DFT results

LDA gives Cs3RbWSeO6 (P3) a calculated VBM–CBM gap of 2.16 eV.
PBE0@PBE predicts that Cd3SSe2 (Cmc2_1) has a calculated VBM–CBM gap of 2.13 eV.
Measurements on AlBO3 (R-3c) find a volume of 7.91 Å³/atom (diffraction). MACE-MPA-0 (machine-learned potential) predicts that calcite-type aluminium orthoborate has an atomic volume of 8.2 Å3/atom.
r²SCAN predicts that As replacing O (site 3 of 3) in Na14Mn2O9 (P-3) (1 out of 9) (remark: doubtful: it includes the strain energy of another functional's geometry) has a substitutional energy of 4.60 eV.
PBE+D3 predicts that a neutral B interstitial in B4NP3 (Pmm2) (32-atom supercell, referenced to the pure elements) (remark: doubtful: it includes the strain energy of another functional's geometry) has an E_f of 1.05 eV.
Experiment gives Pd (Fm-3m) a volume of 14.75 Å³/atom (diffraction). EAM (force field) gives body-centered cubic palladium an atomic volume of 15.2 Å3/atom.
PBE gives AgTaS3 (Cmcm) a N(E) within ~0.4 eV of E_F of 0.061 states/eV per atom.
HSEsol gives a two-dimensional structure of BiSbTe3 an ionization energy of 5.61 eV.